Calculated properties

Crystal; Space group; Theory; Remark; Maximum zone-center phonon frequency (no LO-TO splitting) [cm-1]; lab value
orthorhombic Ba2SnS3F2; Pnma; r²SCAN; without LO-TO splitting; 420; -
hexagonal YNbN2; P63/mmc; r²SCAN; without LO-TO splitting; 672; -
rhombohedral PtS2; R-3m; r2SCAN+rVV10; without LO-TO splitting; 344; PtS2 (P-3m1): highest zone-centre phonon = 343 cm⁻¹ (film, Raman)
InHf3F15; R-3c; r²SCAN; without LO-TO splitting; 644; -
orthorhombic Cd3SeS2; Fdd2; r2SCAN+rVV10; without LO-TO splitting; 294; -
monoclinic InSb3S6; P21/m; r2SCAN+rVV10; without LO-TO splitting; 337; -
trigonal KAg3Mn(CN)6; P312; r²SCAN; without LO-TO splitting; 2212; -
struvite-type KMgAsO4·6H2O; -; r2SCAN+rVV10; "has imaginary modes; without LO-TO splitting"; 3791; -
monoclinic Na3Y(BO3)2; P21/c; r²SCAN; without LO-TO splitting; 1387; -
monoclinic WTeSe; C2/m; r2SCAN+rVV10; without LO-TO splitting; 296; -
trigonal BaMg2Sb2; P-3m1; r2SCAN+rVV10; without LO-TO splitting; 246; -
Ca2MgTeO6; P21/c; r²SCAN; without LO-TO splitting; 741; -
orthorhombic Ba(H2PO2)2; Ccce; r2SCAN+rVV10; without LO-TO splitting; 2433; -
tetragonal HoOCl; P4/nmm; r²SCAN; without LO-TO splitting; 544; -
monoclinic CaLa2TiO6; P21/c; r²SCAN; without LO-TO splitting; 672; -
tetragonal Li2TaNbO6; P4mm; r²SCAN; without LO-TO splitting; 915; -